CaC2-II in C2/c
functional: r2SCAN meta-GGA
mean atomic volume: 16.1 A^3/atom
expt.: CaC2 (P-1): volume = 16.32 Å³/atom (diffraction)

Cu₃NdBa₂O₆ in #123
functional: r2SCAN meta-GGA
bulk modulus B: 104 GPa

La2SnS5 in Pbam
functional: HSE06 hybrid DFT
computed smallest direct band-gap energy Eg,dir: 0.72 eV
computed Eg (with SOC): 0.57 eV

LiNiAu6 in Fm-3m, (111) surface
functional: RPBE
E_ads of CO (RPBE): -1.23 eV

ZnBe₂Ir₂ in #139
functional: a learned potential, on a structure that the potential relaxed and DFT didn't
MLIP-relaxed volume (no DFT relaxation): 11.72 A^3/atom
MLIP formation energy (MLIP-relaxed structure, no DFT relaxation): -0.223 eV per atom
MLP-predicted formation energy with respect to competing phases for a structure relaxed by the MLP only, without DFT: 282 meV/atom

MoW₂O₉ in #2
functional: r²SCAN+U
heat of formation: -2.07 eV per atom

Nb₂Ti₄S₉ (0001) surface in #164
functional: r²SCAN+rVV10
surface energy per unit area: 0.19 J m⁻²

SrZr2ON2 in P-3m1
functional: r2SCAN meta-GGA
G: 106 GPa
E-modulus: 263 GPa

LiMg₅Nb₅O₂₁S in #1
functional: r²SCANh
calculated density: 3.87 g/cm^3
energy above the convex hull of competing phases: 82 meV/atom

OsFe₃Mn₃N₇ in #146
functional: r2SCAN meta-GGA
calculated density: 6.60 g/cm^3
energy above the convex hull of competing phases: 136 meV/atom
cohesive energy: 4.85 eV per atom
DOS at the Fermi level: 0.47 per eV per atom

AgLu₇Ge₄O₂₀ (0 2 -1) surface in #2
functional: r2SCAN meta-GGA
surface energy per unit area: 1.09 J m⁻²

La3SbO7 in Cmcm, interstitial H
functional: derived from HSE06, and from the study of a defect (r²SCAN, against HSE06's band edges)
formation energy of H⁺ with the Fermi level at the H donor level: 1.78 eV